Task: estimate the RPA@r2SCAN result for GeSiO4 (Cmmm).
Answer: formation energy -2.39 eV per atom

Q: What does r2SCAN give for tetragonal ZnIn2SnN4 (I-4, #82)?
A: The volume is 14.5 Å³ per atom.

Q: What does RPA@r2SCAN give for ScZr2HgN (P4/mmm)?
A: The formation energy is -0.98 eV per atom.

Q: What does r2SCAN give for orthorhombic GeSi5C6 (C222, #21)?
A: The transverse speed of sound in a polycrystal is 7.253 km/s and the elastic Debye temperature is 1081 K.

Q: What does r2SCAN give for Ti3Cu (Pm-3n)?
A: The density of states within about 0.2 eV of the Fermi level is 1.125 states/eV per atom, the shear modulus (Hill average) is 54.42 GPa, the Young's modulus (Hill average) is 143.3 GPa, the elastic constant C11 is 226.4 GPa, the elastic constant C12 is 81.99 GPa and the elastic constant C44 is 44.98 GPa.

Task: estimate the OFR2 result for orthorhombic Nb4VGe (Amm2, #38).
Answer: density of states within about 0.4 eV of the Fermi level 0.958 states/eV per atom

Task: estimate the DD-r2SCANH result for wolframite-type InTaO4.
Answer: calculated band gap 6.21 eV

Task: estimate the HSE06 result for triclinic SrAu2SiS3Se (P1, #1).
Answer: calculated band gap 2.18 eV

Task: estimate the HSE06 result for tetragonal AgHg2AlTe4 (I-42m, #121) (at 3 GPa).
Answer: volume 31.1 Å³ per atom

Q: What does r2SCAN give for orthorhombic WBiO4 (Pnc2, #30)?
A: The density of states within about 0.4 eV of the Fermi level is 0.262 states/eV per atom.

Task: estimate the HSE06 result for tetragonal NbAlN2 (I41/amd, #141).
Answer: formation energy -1.04 eV per atom

Q: What does r2SCAN+D3(BJ) give for trigonal Re3SnS6Se2 (P3m1, #156)?
A: The lowest optical phonon at the zone centre (negative if imaginary) is 14.40 cm⁻¹.

Task: estimate the r2SCAN result for Y3AsTe2 (P-3m1) (-0.75% biaxial strain in the (0001) plane).
Answer: lattice constant a 4.215 Å, lattice constant c 10.74 Å, density 5.996 g/cm³, mean distance to the nearest neighbour 2.968 Å, shortest distance from As to its first shell of neighbours 2.867 Å and longest distance from As to its first shell of neighbours 2.867 Å

Task: estimate the LAK result for In2AsSb (Pmm2) (remark: doubtful: it includes the strain energy of another functional's geometry).
Answer: formation energy -0.36 eV per atom

Measurements on WS2 (P63/mmc) at ambient pressure find a thermal conductivity of 53 W/(m K) (bilayer), a thermal conductivity of 124 W/(m K) (in the basal plane, 295 K) and a thermal conductivity of 1.7 W/(m K) (along c, 295 K).
Q: What does rev-vdW-DF2 give for 2H-WS2 (P63/mmc, #194) (at 2 GPa)?
A: The lowest optical phonon at the zone centre (negative if imaginary) is 32.41 cm⁻¹, the mean lattice thermal conductivity at 300 K is 124.0 W/(m K), the lattice thermal conductivity across the c axis at 300 K is 182.7 W/(m K), the lattice thermal conductivity along the c axis at 300 K is 6.619 W/(m K) and the mean lattice thermal conductivity at 300 K with a single isotope of each element is 174.0 W/(m K).

Task: estimate the HSE06 result for Zr3P2O3 (Cmcm) (remark: doubtful: it includes the strain energy of another functional's geometry).
Answer: formation energy -2.20 eV per atom

Task: estimate the WC result for tetragonal TaPdAl (I4mm, #107).
Answer: volume 15.3 Å³ per atom

Experimentally, Mg0.25Zn0.75O (alloy, wurtzite, P63mc) has a band gap of 3.8 eV (film, 300 K, optical absorption).
Task: estimate the r2SCAN+D3(BJ) result for orthorhombic MgZn3O4 (Amm2, #38).
Answer: calculated band gap 1.76 eV

Task: estimate the SOGGA result for TiNbC (R3m).
Answer: resistivity times mean free path, ρλ (in the basal plane) 11.31 10⁻¹⁶ Ω m² and resistivity times mean free path, ρλ (along c) 8.235 10⁻¹⁶ Ω m²

Task: estimate the r2SCAN+rVV10 result for monoclinic NiTa2S2O4 (Cm, #8).
Answer: largest spin moment on one atom 1.605 μB

Q: What does r2SCAN give for Au2In (I4/mmm)?
A: The formation energy is -0.18 eV per atom.

Task: estimate the PBEsol result for Si4GeSn3 (Amm2).
Answer: shear modulus (Hill average) 36.48 GPa, Young's modulus (Hill average) 91.99 GPa, Poisson's ratio (Hill average) 0.261, Vickers hardness (empirical estimate) 5.509 GPa, longitudinal speed of sound in a polycrystal 5.043 km/s and transverse speed of sound in a polycrystal 2.869 km/s

Q: What does LDA give for cubic PdCuGa2 (Fm-3m, #225)?
A: The bulk modulus is 155 GPa.

Q: What does r2SCAN+rVV10 give for NaAgGa2S4 (I-4)?
A: The electron effective mass is 0.22 electron masses.

As measured, Sr3V2O8 (R-3m) has a volume of 14.10 Å³/atom (diffraction).
Q: What does r2SCAN give for Sr3V2O8 (R-3m)?
A: The volume is 14.1 Å³ per atom.

Task: estimate the r2SCAN result for monoclinic CdZn2SSe2 (Cm, #8).
Answer: mean electronic relative permittivity 6.161 and long-wavelength refractive index (mean over directions) 2.482

Task: estimate the r2SCAN result for monoclinic CsKLi2ZrSe4 (P2, #3) (-2% uniaxial strain along [100]).
Answer: longest distance from K to its first shell of neighbours 4.465 Å and mean transverse strain 0.457 %

Task: estimate the LDA result for Pb3CdSe4 (C2/m) (-1.5% biaxial strain in the (010) plane).
Answer: volume 25.9 Å³ per atom

Task: estimate the r2SCAN+D3(BJ) result for ZnCdAl2Ga2O8 (C2/m).
Answer: energy of mixing from ZnCdGa4O8 and ZnCdAl4O8 in the C2/m structure 14.26 meV/atom

Task: estimate the optB88-vdW result for hexagonal HfTe2 (P63mc, #186) (-2% biaxial strain in the (0001) plane).
Answer: density of states within about 0.2 eV of the Fermi level 0.273 states/eV per atom, energy relative to the unstrained cell 8.338 meV/atom and mean in-plane stress, positive in tension -1.977 GPa

Task: estimate the r2SCAN0 result for triclinic Na2AsPS4 (P1, #1).
Answer: calculated band gap 3.16 eV

Q: What does N12 give for tetragonal Na2BaSrAs2 (P-4m2, #115)?
A: The volume is 32.3 Å³ per atom.